{"compound": "cubic Fe1 Ru1 Sn1 Zr1", "space_group": "F-43m", "method": "r2SCAN+rVV10", "volume [Å³ per atom]": 15.7}
{"compound": "trigonal C2 Ti1 V3", "space_group": "P3m1", "method": "SevenNet-0 (machine-learned potential)", "shear modulus (Hill average) [GPa]": 63.58, "Young's modulus (Hill average) [GPa]": 168.8, "elastic constant C11 [GPa]": 261.9, "elastic constant C12 [GPa]": 99.76, "elastic constant C13 [GPa]": 115.5, "elastic constant C33 [GPa]": 286.9}
{"compound": "tetragonal La1 N1 Rh2 Si2", "space_group": "I4/mmm", "method": "HSE", "remark": "without LO-TO splitting", "top optical phonon [cm⁻¹]": 985}
{"compound": "tetragonal indium(III) antimonide (InSb)", "space_group": "P4/nmm", "method": "r2SCAN+D3(BJ)", "remark": "without LO-TO splitting", "top optical phonon [cm⁻¹]": 161, "lab value": "InSb (F-43m): highest zone-centre phonon = 179.5 cm⁻¹ (300 K, THz-TDS and far-FTIR reflectivity)"}
{"compound": "triclinic F4 S3 Se1 Zn4", "space_group": "P1", "method": "PET-MAD-S 1.6+D3(BJ) (machine-learned potential)", "shear modulus (Hill average) [GPa]": 11.97, "Young's modulus (Hill average) [GPa]": 29.71, "highest zone-centre vibration of the computed cell [cm⁻¹]": 526.6, "energy of mixing from ZnSeF and ZnSF in the C2 structure [meV/atom]": 0.884, "Poisson's ratio (Hill average)": 0.242, "longitudinal speed of sound in a polycrystal [km/s]": 3.082}
{"compound": "tetragonal Ca2 Ga1 N1 Pt1", "space_group": "P4/mmm", "method": "r2SCAN+SOC", "density of states within about 0.2 eV of the Fermi level [states/eV per atom]": 0.624}
{"compound": "cubic Cd1 Pd1", "space_group": "Pm-3m", "method": "GGA-PBEsol", "calculated band gap [eV]": 0.00}
{"compound": "HgZnSTe", "space_group": "I212121", "system": "+0.75% uniaxial strain along [001]", "method": "r²SCAN", "energy relative to the unstrained cell [meV/atom]": 0.164, "uniaxial stress, positive in tension [GPa]": 0.261}
{"compound": "rhombohedral C3 In1 Lu1 N6", "space_group": "R3", "method": "HSE", "hole mass (harmonic mean over directions) [m_e]": 1.527, "shear modulus (Hill average) [GPa]": 26.85, "Young's modulus (Hill average) [GPa]": 70.27, "highest zone-centre vibration of the computed cell [cm⁻¹]": 2119, "energy of mixing from Lu2C3N6 and In2C3N6 in the R32 structure [meV/atom]": 1.394, "Poisson's ratio (Hill average)": 0.309}
{"compound": "trigonal Ba3 O1 S2", "space_group": "P-3m1", "system": "uniaxial [1-100] strain of +0.8%", "method": "MACE-MPA-0 (machine-learned potential)", "remark": "without LO-TO splitting", "top optical phonon [cm⁻¹]": 295}
{"compound": "rhombohedral As3 Ga3 In2 P2", "space_group": "R3m", "method": "r²SCAN", "lattice constant a [Å]": 4.070, "lattice constant c [Å]": 50.09, "density [g/cm³]": 5.029, "mean distance to the nearest neighbour [Å]": 2.460}
{"compound": "orthorhombic Fe3 Ga1", "space_group": "Immm", "system": "uniaxial [010] strain of +2%", "method": "PBEsol+SOC", "net moment [μB per atom]": 1.73}